Computed values

- Hf2NiAl3 (R-3m): GGA-PBEsol density of states within about 0.4 eV of the Fermi level 0.807 states/eV per atom
- ZrSn2PtSe8 (C2), sheet, 1 layer: r²SCAN+rVV10 energy of formation -0.61 eV per atom
- CsK₃NiO₄ (Cm): optPBE-vdW (remark: doubtful: it includes the strain energy of another functional's geometry) energy of formation -1.27 eV per atom
- Ba₃LaS₄ (P2/c), (010) surface, slab thickness = 8.7 Å: HISS (remark: doubtful: it includes the strain energy of another functional's geometry) surface energy 0.69 J/m²
- Rb₂KTa₂NbO₉ (P3m1): GGA-PBEsol mean electron mass 0.53 electron masses
- Ti₂TaNbN₄ (I4/mmm): r²SCAN energy of formation -1.52 eV per atom
- Sc4SnC2Se (P-6m2), (11-20) surface, 5.1 Å film: GGA-PBEsol (remark: doubtful: the gap is so narrow that the bands may be crossed or inverted) theoretical band gap 0.03 eV
- Ba₂CaSeO₆ (Fm3̄m): r²SCAN lattice constant a 8.203 Å
- Pb₃CdTe₄ (R3̄m), (112̄0) surface, slab thickness = 9.0 Å: GGA-PBEsol surface energy 0.28 J/m²
- KAuTe₂ (P4/mbm): HSE energy of formation -0.58 eV per atom
- ScGeTe₃, substitutional Se on the Te site (next to 3 Ge and 3 Sc) in a sheet, 1 of 12 replaced: r²SCAN+SOC density of states within about 0.4 eV of the Fermi level 0.400 states/eV per atom
- Cd₃ZnS₂Te₂ (P3m1), neutral Zn vacancy, pure-element reservoirs, 32-atom supercell: BEEF-vdW defect formation energy 2.47 eV
- ZnReF₆ (R3̄), substitutional O on the F site, with 4.17% oxygen: PBE0 net spin moment of the cell 9 μB, largest spin moment on one atom 2.696 μB
- perovskite NaFeF₃, (100) surface, slab thickness = 5.7 Å: HISS theoretical band gap 4.54 eV
- Mg₂CdZnSe₄ (P3m1): PET-OMAD-S (machine-learned potential) lowest optical phonon at the zone centre (negative if imaginary) 30.87 cm⁻¹
- BaSr₅Au₄Zn₄As₈ (C2/m): PET-MAD-S 1.6+D3(BJ) (machine-learned potential) energy of formation -0.93 eV per atom
- NbIr₃ (P6₃/mmc): r²SCAN volume 14.8 Å³ per atom [lab value: NbIr3 (Pm-3m): volume = 14.72 Å³/atom (diffraction)]
- MnFe5Co2 (Cmm2), (010) surface, 5.9 Å film: r²SCAN (remark: doubtful: the cell isn't fully relaxed) density of states within about 0.2 eV of the Fermi level 0.811 states/eV per atom, spin polarisation near the Fermi level -59.02 %, largest spin moment on one atom 3.753 μB
- Sc₂HfS₄ (Cmmm), neutral S vacancy (4-fold site), pure-element reservoirs, 28-atom supercell: r²SCAN+SOC (remark: doubtful: it includes the strain energy of another functional's geometry) defect formation energy 4.42 eV
- YRh₂B₂C (Fmmm): OFR2 density of states within about 0.4 eV of the Fermi level 0.366 states/eV per atom
- HfTaW₂Si₂ (Fmm2), substitutional Ti on the W site, with 8.33% titanium: vdW-DF2 density of states within about 0.4 eV of the Fermi level 0.668 states/eV per atom
- AgAuAl₂O₄ (P6̄m2), (112̄0) surface, slab thickness = 4.3 Å: vdW-DF-C09 (remark: doubtful: it includes the strain energy of another functional's geometry) surface energy 1.92 J/m²
- Pb₄Cd₂TeSSe₄ (C2): r²SCAN mean electron mass 0.18 electron masses
- Zr₂PtGa₂ (P4/mbm), (100) surface, slab thickness = 16.2 Å: HSE (remark: doubtful: it includes the strain energy of another functional's geometry) surface energy 2.07 J/m²